Crystal & Symmetry & Case & Theory & Remark & Result & measured \\
\hline
Rb6AlSb3 & P2_1/m, no. 11 & - & r2SCAN+rVV10 & - & cell volume per atom 39.7 A^3/atom & volume = 40.44 Å³/atom (diffraction) \\
Cu2ZnGeSe2S2 & Pmn2_1, no. 31 & - & HISS & - & calculated HISS band gap 1.93 eV; calculated HISS minimum direct gap minus fundamental gap 0.00 eV & Cu2ZnGeSe2S2 (alloy, I-4): band gap = 1.69 eV (film, external quantum efficiency edge) \\
W18ReS35 & P3m1, no. 156 & - & r2SCAN+rVV10 & - & shear modulus 41 GPa; E 100 GPa & - \\
Mo3Al2B12 & Cmmm & - & r2SCAN & - & shear modulus 130 GPa; E 323 GPa & - \\
Cu2TiTeS2 & P-3m1, no. 164 & - & r2SCAN & - & mass per unit volume 5.25 g cm⁻³; energy above the convex hull of competing phases 171 meV atom⁻¹; atomization energy per atom 4.10 eV per atom; DOS at EF 0.53 per eV per atom & - \\
InAlO3 & Pnma & interstitial H & derived from HSE06, and from a hydrogen-like model (on r2SCAN's band mass), and from the study of a defect (r2SCAN, against HSE06's band edges) & - & formation energy of H⁺ with the Fermi level at the H donor level 2.68 eV & - \\
KAgS & Cmcm, no. 63 & - & r2SCAN+rVV10 & - & magnetic moment 0.00 μB per atom & - \\
MoO3 & R3c & - & G₀W₀@r2SCAN (with r2SCAN's spin-orbit coupling added) & - & calculated direct bandgap Eg,dir (G0W0 with SOC) 4.00 eV; calculated energy difference between the lowest direct and fundamental quasiparticle gaps (G₀W₀ including spin–orbit coupling) 0.13 eV & - \\
MgNiPt4Zn4(001) slab & P2_1/m, no. 11 & slab: large & r2SCAN & - & Ead of H using r²SCAN -0.60 eV; Ead of S using r²SCAN -1.39 eV; difference in adsorption energies (H minus S) at the r²SCAN level 0.79 eV & - \\
NaV2O5 & P-1, no. 2 & - & r2SCAN & - & mass per unit volume 3.30 g cm⁻³; atomization energy per atom 5.64 eV per atom & NaV2O5 (α', Pmn21): density = 3.47 g/cm³ (X-ray density from lattice constants) \\
Mn4NiSb4 & I4/m & - & r2SCAN & - & ΔHf -0.17 eV per atom & - \\
HfNbO4 & P2_1/c, no. 14 & - & r2SCAN & the magnetic order is undecided & highest magnetic moment on any atom 0.50 μB; magnetic polarization J 0.17 T; absolute spin polarisation at the Fermi level 100 %; energy gain of the FM state over the most stable alternative spin configuration 0.0 meV per magnetic atom & - \\
Nd2Ti3O9 & P-3c1 & - & r2SCAN & - & cell volume per atom 12.2 A^3/atom & - \\
Hf15OsO32 & P1, no. 1 & - & r2SCAN & - & shear modulus 104 GPa; E 269 GPa & - \\
FeNi2 & P2/m & - & r2SCAN & - & calculated band gap 0.00 eV & - \\
NaHf3TaC3Se2 & R3m, no. 160 & - & r2SCAN & - & mass per unit volume 10.17 g cm⁻³; energy above the convex hull of competing phases 86 meV atom⁻¹; atomization energy per atom 6.72 eV per atom; DOS at EF 0.15 per eV per atom & - \\
1T-TiS2(0001) slab & - & - & r2SCAN+rVV10 & - & VBM depth below vacuum 6.09 eV & - \\
BiIn2Te3 & P-3m1, no. 164 & - & r2SCAN+rVV10 & - & ΔHf -0.31 eV per atom & - \\
Na2MoTe4O12 & C2/c, no. 15 & - & r2SCAN & - & mass per unit volume 5.09 g cm⁻³; energy above the convex hull of competing phases -6 meV atom⁻¹; atomization energy per atom 4.18 eV per atom & density = 5.086 g/cm³ (calculated from X-ray cell, X-ray diffraction) \\
Rb3Cr7O12(101) slab & C2/m, no. 12 & - & RPBE & - & RPBE adsorption energy of H -0.53 eV & - \\
NbFe10Co18Ni4Cu2Ga13(001) slab & Pm, no. 6 & - & r2SCAN & - & surface energy σ 1.37 J/m2 & - \\
NiPdPt2 & P4/mmm, no. 123 & - & r2SCAN & - & cell volume per atom 14.1 A^3/atom & - \\
Ag11ScRuO4(PO4)3 & P1, no. 1 & - & r2SCAN & - & mass per unit volume 6.20 g cm⁻³; energy above the convex hull of competing phases 109 meV atom⁻¹; atomization energy per atom 4.29 eV per atom & - \\
Na3Co7O14 & Cm, no. 8 & - & r2SCAN+U+rVV10 & - & mass per unit volume 4.50 g cm⁻³; energy above the convex hull of competing phases 20 meV atom⁻¹ & - \\